Calculations on trigonal ZrAs<sub>2</sub>O<sub>6</sub>F<sub>2</sub> [P-3m1, No. 164] with r²SCAN+D3(BJ) yield a lowest optical phonon at the zone centre (negative if imaginary) of -38.24 cm⁻¹. With LDA, we obtain for CaPtSiGe2 [I4mm] (remark: doubtful: it includes the strain energy of another functional's geometry) a formation energy of -0.64 eV/atom. With MACE-MPA-0+D3(BJ) (machine-learned potential), we obtain for CuMn2InTe4 [I-42m] a formation energy of -0.14 eV/atom. With GAM, we obtain for triclinic ZnPbSn<sub>2</sub>P<sub>3</sub>Sb [P1, No. 1] a calculated smallest direct gap of 0.831 eV. Calculations on LaNiO3 [Imma] with HSE12s yield a calculated band gap of 0.00 eV. In experiments on LaNiO3 (phase not stated), the band gap is 0 eV (metallic, no gap). Calculations on triclinic ordered TaAs<sub>0.25</sub>P<sub>1.75</sub> [P1, No. 1] with HSE06 yield a formation energy of -0.79 eV/atom. Calculations on cubic MgRh<sub>2</sub>Ga intermetallic [Fm-3m, No. 225] with PBEsol+DMFT yield a largest lasting moment of a d shell in the paramagnet of 0.023 μB, a largest instantaneous moment of a d shell of 1.096 μB and a mass enhancement of the quasiparticles of 1.110. Calculations on orthorhombic cesium tantalum niobium oxide (Cs<sub>3</sub>Ta<sub>2</sub>NbO<sub>9</sub>) [Cmmm, No. 65] with revTPSS yield a calculated smallest direct gap of 1.632 eV. Calculations on tetragonal Zr<sub>8</sub>CoNi<sub>3</sub> intermetallic [P422, No. 89] with LDA yield a density of states within about 0.4 eV of the Fermi level of 1.183 states/eV per atom. Calculations on monoclinic ordered Na<sub>0.5</sub>Li<sub>0.5</sub>AuPbTe<sub>2</sub> [P2, No. 3] (uniaxial strain ∥ [100]: -3%) with PBEsol yield an energy relative to the unstrained cell of 2.153 meV/atom and a uniaxial stress, positive in tension of -0.757 GPa. With SCAN+rVV10, we obtain for monoclinic Cu2SiS3 [Cc] (+3% biaxial strain in the (001) plane, other dimensions held) a calculated band gap of 1.33 eV. As measured, unstrained Cu2SiS3 (Cc) has a band gap of 2.56 eV (powder). Calculations on cubic Ag<sub>3</sub>SO<sub>4</sub>F [P-43m, No. 215] with PBEsol yield a lowest optical phonon at the zone centre (negative if imaginary) of 30.24 cm⁻¹. With PBEsol+SOC, we obtain for tetragonal CoPt<sub>8</sub> intermetallic [I4/mmm, No. 139] (at a pressure of 15 GPa) a magnetic moment of 0.40 μB/atom. With PET-OMat-S (machine-learned potential), we obtain for cubic ScCu<sub>4</sub>In intermetallic [F-43m, No. 216] a volume of 14.8 Å³/atom. Calculations on trigonal PtPbAsO<sub>6</sub> [P312, No. 149] with HSE06 yield a volume of 12.3 Å³/atom. With GW (G0W0@r²SCAN), we obtain for rhombohedral magnesium zirconium nitride (MgZrN<sub>2</sub>) [R-3m, No. 166] (+2% biaxial strain in (0001), no Poisson relaxation) a calculated smallest direct gap of 3.028 eV. Calculations on orthorhombic ordered Mg<sub>0.25</sub>Zn<sub>0.75</sub>S<sub>0.75</sub>Te<sub>0.25</sub> [Pmn2<sub>1</sub>, No. 31] with PBEsol yield a lowest optical phonon at the zone centre (negative if imaginary) of 52.62 cm⁻¹, a mean electronic relative permittivity of 6.213 and a long-wavelength refractive index (mean over directions) of 2.493. With MS0, we obtain for Li2RaPbSe4 [I-42m] a hole mass (harmonic mean over directions) of 0.886 m_e. Calculations on ScHfZr3 [Cm] (+1.6% biaxial strain in the (001) plane) with PET-OMat-S (machine-learned potential) yield a volume of 23.4 Å³/atom. With r2SCAN, we obtain for trigonal cadmium mercury zinc selenide (CdHg<sub>3</sub>Zn<sub>2</sub>Se<sub>6</sub>) [P3m1, No. 156] (lattice parameters set to CdHg<sub>3</sub>Zn<sub>2</sub>S<sub>6</sub> values) a mean distance to the nearest neighbour of 2.445 Å and a mean distance from the Se site to its 4 nearest neighbours of 2.492 Å. With r²SCAN+rVV10+SOC, we obtain for orthorhombic CaLaIrRuSn<sub>2</sub> [Pmm2, No. 25] a volume of 23.9 Å³/atom. Calculations on monoclinic ordered Cd<sub>0.2</sub>Zn<sub>0.8</sub>O [C2/m, No. 12] with PBEsol yield a formation energy of -1.27 eV/atom. Calculations on orthorhombic Sm<sub>6</sub>ZnCu<sub>2</sub>Al<sub>3</sub> intermetallic [Cmmm, No. 65] with PBEsol yield a mean distance from Cu to its 8 nearest neighbours of 3.061 Å. With PET-OMAD-S (machine-learned potential), we obtain for tetragonal strontium yttrium ruthenium germanide (SrYRu<sub>2</sub>Ge<sub>2</sub>) [P4mm, No. 99] a volume of 21.0 Å³/atom. Calculations on hexagonal titanium zinc indium oxide (Ti<sub>4</sub>ZnInO<sub>2</sub>) [P-6m2, No. 187] (+2.4% biaxial strain in (10-10), no Poisson relaxation) with HISS yield a calculated band gap of 0.00 eV. Calculations on monoclinic Hg<sub>3</sub>NBr<sub>3</sub> [Pm, No. 6] with r2SCAN yield a volume of 27.3 Å³/atom. With PBEsol, we obtain for cubic WMoIrAl intermetallic [F-43m, No. 216] a lowest optical phonon at the zone centre (negative if imaginary) of 131.3 cm⁻¹. Calculations on PtIn2 [Fm-3m] with HSEsol yield a lowest optical phonon at the zone centre (negative if imaginary) of 141.9 cm⁻¹. With LDA, we obtain for cubic silver chromium nickel sulfide (AgCr<sub>4</sub>NiS<sub>8</sub>) [F-43m, No. 216] (lattice parameters set to AgCr<sub>4</sub>NiSe<sub>8</sub> values) (remark: doubtful) a largest spin moment on one atom of 2.712 μB. With MS-PBEl, we obtain for monoclinic lanthanum yttrium copper oxide (LaY<sub>2</sub>CuO<sub>6</sub>) [Pm, No. 6] (remark: doubtful: the cell and its end members may not have kept one structure) an energy of mixing from La3CuO6 and Y3CuO6 in the P2/m structure of 24.50 meV/atom. With r2SCAN, we obtain for In3Al2GaSb6 [P31m] a density of 5.163 g/cm³, a mean distance to the nearest neighbour of 2.711 Å, a lattice constant a of 7.757 Å, a lattice constant c of 7.399 Å, a mean distance from Ga to its 4 nearest neighbours of 2.698 Å and a mean distance from Al to its 4 nearest neighbours of 2.711 Å. Calculations on rhombohedral calcium scandium zirconium oxide (CaSc<sub>2</sub>ZrO<sub>6</sub>) [R3, No. 146] (shear strain of +1.2% between the [11-20] and [0001] directions) with HSE06 yield a calculated smallest direct gap of 6.200 eV.